Calculated properties

the calcium lanthanum ruthenium oxide Ca2LaRuO6 in No. 7 (start: r²SCAN) was studied in G0W0 from r²SCAN, where its G₀W₀(r²SCAN) bandgap equals 2.65 eV, its minimum spin-conserving direct band gap (r2SCAN+G0W0) equals 2.67 eV, its CBM exchange splitting ΔEex (G₀W₀/r²SCAN) equals 0.00 eV and its energy separation between the spin-up and spin-down valence band maxima in single-shot GW starting from r2SCAN equals 0.00 eV. Nd3PS3 in No. 161 (without spin polarization) was studied in r2SCAN, where its volumetric mass density equals 5.77 g/cm^3. the calcium tin oxide CaSnO3 in No. 148 was studied in r²SCANh, where its theoretical direct band gap equals 5.02 eV, its theoretical Eg^SOC equals 4.72 eV, its volumetric mass density equals 5.18 g/cm^3 and its energy relative to the most stable decomposition products equals 16 meV per atom. As measured, it has a band gap of 4.4 eV (powder, optical absorption). As measured, CaSnO3 (perovskite type, Pnma) has a density of 5.572 g/cm³ (X-ray cell volume). Within r²SCAN+rVV10, Al2BeSiN4 in No. 7 (temperature: 300) is found to have a lattice thermal conductivity κL in the c direction at 300 K from the phonon BTE with the r2SCAN functional of 125.91 W/(m K). the intermetallic MnFeAl (103) surface in No. 129 was studied in r2SCAN, where its WF equals 4.6 eV. double perovskite UNiSr2O6 was studied in HSEsol (remark: the magnetic order is undecided), where its maximum magnetic moment on an individual atom equals 1.69 μB and its μ0M equals 0.00 T. the chromium manganese boride CrMnB2 in No. 38 was studied in r²SCAN+DMFT at 600 K with a fixed double counting, paramagnetic, with an assumed rate for phonons, where its ρ(T = 600 K) calculated within DMFT equals 61.7 μΩ-cm. the thallium fluoride Tl3F5 in No. 62 (gap: G0W0, wavelength: 589, thickness: 500) was studied in r2SCAN, where its theoretical Kane parameter Ep for the transition across the lowest direct bandgap equals 0.06 eV. bixbyite In2O3 was studied in DD-r²SCANH with spin-orbit coupling, where its theoretical electronic band gap equals 3.6 eV. As measured, it has a band gap of 2.61 eV (indirect). Within r2SCAN, the (10-10) surface of ThMn2Co3 in P6/mmm is found to have a surface energy γ of 1.7 J/m². normal spinel Al2MgO4 was studied in r²SCAN+U, where its enthalpy of formation equals -3.3 eV per atom. Measurements on Al2MgO4 (Fd-3m) find a formation enthalpy of -2288 kJ/mol (spinel, 298 K). intermetallic CuCd3 in No. 136 was studied in r2SCAN, where its elastic shear modulus equals 29 GPa and its elastic modulus (E) equals 76 GPa.